Relaxed structures from a DFT study of Mg on Ti's site in SrTiO3 (Pm-3m)

They can include metastable forms and reference structures, such as a clean host or a free molecule. Learned potentials proposed many of the starting structures, and made any amorphous part.

A periodic cell (MgO36Sr12Ti11), relaxed in r2SCAN with forces of up to 0.28 eV/Å left:
60
Lattice="3.9067 7.8133 3.9067 3.9067 3.9067 -7.8133 -3.9067 7.8133 -3.9067" pbc="T T T"
O 0.02 9.833 -9.788
O -1.885 9.72 -7.827
O 1.95 9.804 -7.782
O 1.812 13.594 -7.776
Sr 0.053 11.602 -7.674
Ti 1.824 6.072 -5.854
O 2.339 7.823 -5.923
Ti 5.798 9.7 -5.859
O 3.906 10.039 -5.872
Ti 1.941 13.636 -5.926
O 3.883 13.571 -5.912
O 2.042 15.645 -5.939
O 2.089 4.036 -5.767
O 3.375 4.845 -5.837
O 0.007 6.068 -5.847
O 5.577 7.854 -5.793
O 0.036 9.585 -5.803
Ti -1.97 9.756 -5.797
Ti 1.984 9.794 -5.836
O 5.777 15.626 -5.82
O 1.8 11.716 -5.737
Sr 3.884 15.653 -3.968
Sr -0.021 3.92 -3.874
O 1.948 6.045 -3.909
O 2.035 9.669 -3.908
O -2.069 9.82 -3.933
O 5.872 9.873 -3.907
Sr -0.043 11.727 -3.895
Sr 3.918 11.74 -3.94
O 5.823 13.69 -3.9
O 1.983 13.774 -3.909
Sr -0.058 7.869 -3.825
Sr 3.921 7.857 -3.817
O 2.123 11.768 -2.061
O 0.004 2.084 -2.012
O 2.097 3.92 -2.025
O 0.033 5.758 -1.964
Ti -1.952 5.928 -1.975
Ti 1.974 5.882 -1.96
O -1.8 7.767 -1.991
O 0.093 9.954 -1.976
O -0.007 13.527 -1.971
Ti 1.904 13.668 -2.004
O 3.898 5.984 -1.887
O 1.931 7.861 -1.852
Ti 5.903 9.681 -1.936
Mg -1.864 9.773 -1.942
Ti 1.934 9.812 -1.947
O 4.011 9.857 -1.931
O 1.819 15.631 -1.927
Sr 0.021 3.957 -0.106
Sr 0.012 15.541 -0.144
O 1.928 5.813 -0.002
Sr 0.024 7.83 -0.033
Sr 3.889 7.831 0.013
O 1.97 9.885 -0.015
Sr 0.027 11.714 0.003
O 1.96 13.613 -0.024
O 2.091 7.859 1.884
Ti 1.961 9.777 1.95

A periodic cell (MgO36Sr12Ti11), relaxed in r2SCAN with forces of up to 0.25 eV/Å left:
60
Lattice="3.9067 7.8133 3.9067 3.9067 3.9067 -7.8133 -3.9067 7.8133 -3.9067" pbc="T T T"
O -0.021 9.808 -9.778
Ti 1.927 9.803 -9.779
O 1.882 11.686 -9.815
O 1.948 9.716 -7.763
Sr -0.011 11.71 -7.821
O 1.884 13.549 -7.753
O 2.067 15.616 -5.957
O 3.753 6.147 -5.907
O 2.861 7.385 -5.916
O 0.061 9.463 -5.865
Ti 5.804 9.743 -5.851
O 3.886 9.998 -5.885
O 3.871 13.504 -5.88
Ti 1.955 13.706 -5.92
Ti 1.772 5.739 -5.838
O 0.002 6.147 -5.85
Ti -1.937 9.732 -5.808
Ti 1.944 9.911 -5.844
Ti 5.857 13.658 -5.847
O 5.742 15.598 -5.804
O 1.9 3.914 -5.731
O 5.797 7.92 -5.734
O 1.713 11.69 -5.727
O 2.017 9.547 -3.966
O -1.944 9.852 -3.964
Sr 3.868 15.633 -3.984
O 1.902 5.928 -3.907
O 5.833 9.924 -3.889
Sr 3.884 11.706 -3.939
O 5.769 13.547 -3.895
O 1.961 13.76 -3.898
O 1.982 17.492 -3.917
Sr 3.977 7.837 -3.798
Sr -0.094 7.851 -3.805
Sr -0.082 11.746 -3.844
O 2.124 11.731 -2.076
O -0.008 2.085 -1.965
O 2.109 3.899 -2.046
Ti 1.974 5.882 -1.968
Ti 1.917 9.775 -1.953
O 0.074 9.874 -1.981
Ti 1.889 13.685 -1.983
O -0.019 5.8 -1.95
O 3.886 5.988 -1.922
O 1.875 7.813 -1.867
O 3.937 9.671 -1.923
Ti 5.848 9.741 -1.932
Mg -1.927 9.827 -1.945
O 0.014 13.583 -1.939
O 1.773 15.625 -1.878
Sr 0.094 3.946 -0.166
Sr 0.009 7.848 -0.053
O 1.94 5.786 -0.007
Sr 3.887 7.824 0.017
O 1.946 9.857 -0.016
Sr 0.001 11.718 -0.023
O 1.964 13.569 -0.008
Sr 3.856 11.681 0.054
O 2.1 7.846 1.854
Sr 3.882 7.8 3.88
